{"formula": "tetragonal carbon dioxide", "sg": "P42/mnm, tetragonal", "case": "under an applied pressure of 1.5 GPa", "xc": "TASK", "computed smallest direct gap [eV]": 9.414}
{"formula": "orthorhombic Pb2SrTe3", "sg": "Immm, orthorhombic", "case": "lattice parameters set to SrSn2Te3 values", "xc": "DFT-HSE06", "computed smallest direct gap [eV]": 1.764}
{"formula": "triclinic C3H5NTe2", "sg": "P-1, triclinic", "case": "under an applied pressure of 2 GPa", "xc": "HSE06+D3", "computed smallest direct gap [eV]": 2.676}
{"formula": "2H-gallium(III) phosphide", "case": "sheared by +1.5% between the [1-100] and [0001] axes", "xc": "DFT-HSE06", "computed smallest direct gap [eV]": 2.164, "direction-averaged hole mass m_h (harmonic mean) [m_0]": 0.283, "strain energy per atom [meV atom⁻¹]": 0.666, "shear stress component [GPa]": 0.704, "measured": "GaP (P63mc): band gap 2.19 eV (nanostructure, film, 10 K, photoluminescence excitation); unstrained GaP (phase not stated): hole mass 0.6 m_e (4 K)"}
{"formula": "rhombohedral Al4GaP4Sb", "sg": "R3m, rhombohedral", "xc": "DFT-HSE06", "computed smallest direct gap [eV]": 0.954}
{"formula": "trigonal AuScSe2", "sg": "P3m1, trigonal", "xc": "DFT-r2SCAN", "computed smallest direct gap [eV]": 1.081}
{"formula": "hexagonal BrCl2Cs3", "sg": "P-6m2, hexagonal", "case": "-0.8% uniaxial strain parallel to [0001]", "xc": "GW (G₀W₀@PBE)", "computed smallest direct gap [eV]": 6.927}
{"formula": "monoclinic ClCoTe", "sg": "C2/m, monoclinic", "xc": "rVV10", "computed smallest direct gap [eV]": 0.523}
{"formula": "monoclinic Pb4S3Se3Sn2", "sg": "Cm, monoclinic", "xc": "GW (G₀W₀@PBEsol)", "remark": "doubtful: the gap is so narrow that the bands may be crossed or inverted", "computed smallest direct gap [eV]": 0.113}
{"formula": "monoclinic AgSe2Y", "sg": "C2/m, monoclinic", "case": "ε_biax = +3% in the (100) plane, all other strains zero", "xc": "SCAN+rVV10", "computed smallest direct gap [eV]": 2.170}
{"formula": "triclinic C20H17N3O3", "sg": "P1, triclinic", "case": "under an applied pressure of 0.5 GPa", "xc": "HSE06+D3(BJ)", "computed smallest direct gap [eV]": 4.254}
{"formula": "tetragonal Ca2CsRbSb2", "sg": "P4mm, tetragonal", "case": "lattice parameters set to CsRbCa2Bi2 values", "xc": "DD-r2SCANH", "computed smallest direct gap [eV]": 2.618}
{"formula": "rhombohedral ClHSTi", "sg": "R3m, rhombohedral", "xc": "rVV10", "computed smallest direct gap [eV]": 1.352}
{"formula": "cubic Cs2F6NNa", "sg": "Fm-3m, cubic", "case": "under an applied pressure of 9 GPa", "xc": "DD-PBE0", "computed smallest direct gap [eV]": 5.926}
{"formula": "tetragonal bismuth oxytelluride", "sg": "I4/mmm, tetragonal", "case": "biaxial ε_∥ = +0.8%, (100) plane", "xc": "DFT-HSE06", "remark": "doubtful", "computed smallest direct gap [eV]": 1.605}
{"formula": "LaGeTe3", "sg": "P-31m", "case": "on the lattice of LaSiTe3", "xc": "revM06", "computed smallest direct gap [eV]": 2.954}
{"formula": "Hf2N2O", "sg": "C2/m", "case": "+2% biaxial strain in the (001) plane", "xc": "HSE06@PBE", "computed smallest direct gap [eV]": 3.563}
{"formula": "orthorhombic GaO3Sc", "sg": "Pmn21, orthorhombic", "xc": "GW (G₀W₀@r2SCAN)", "computed smallest direct gap [eV]": 5.331}
{"formula": "hexagonal cadmium(II) selenide", "case": "sheared by +6.75% between the [0001] and [11-20] axes", "xc": "DFT-HSE06", "computed smallest direct gap [eV]": 1.414, "direction-averaged hole mass m_h (harmonic mean) [m_0]": 0.307, "strain energy per atom [meV atom⁻¹]": 5.769, "shear stress component [GPa]": 0.942, "measured": "unstrained CdSe (P63mc): hole mass 0.6 m_e (density-of-states); unstrained CdSe (hexagonal, P63mc): band gap 1.7 eV"}
{"formula": "monoclinic C3H6O", "sg": "P21/c, monoclinic", "case": "under an applied pressure of 6 GPa", "xc": "PBE0-1/3", "computed smallest direct gap [eV]": 6.863}
{"formula": "triclinic Cu4P3S4", "sg": "P-1, triclinic", "case": "lattice parameters set to Cu4P3Se4 values", "xc": "M08-SO", "computed smallest direct gap [eV]": 4.785}
{"formula": "tetragonal AgK5O2Po", "sg": "P4/mmm, tetragonal", "xc": "HISS", "computed smallest direct gap [eV]": 2.773, "direction-averaged hole mass m_h (harmonic mean) [m_0]": 1.034, "modulus of rigidity (Hill average) [GPa]": 10.70, "Young's modulus (Voigt–Reuss–Hill average) [GPa]": 27.87, "elastic stiffness constant C11 [GPa]": 42.03, "elastic stiffness constant C12 [GPa]": 9.64}
{"formula": "triclinic C12H10P2Te2", "sg": "P1, triclinic", "xc": "TASK", "computed smallest direct gap [eV]": 1.696}
{"formula": "cubic CoYZn4", "sg": "F-43m, cubic", "case": "under an applied pressure of 2.5 GPa", "xc": "DFT (LDA)", "computed smallest direct gap [eV]": 0.690}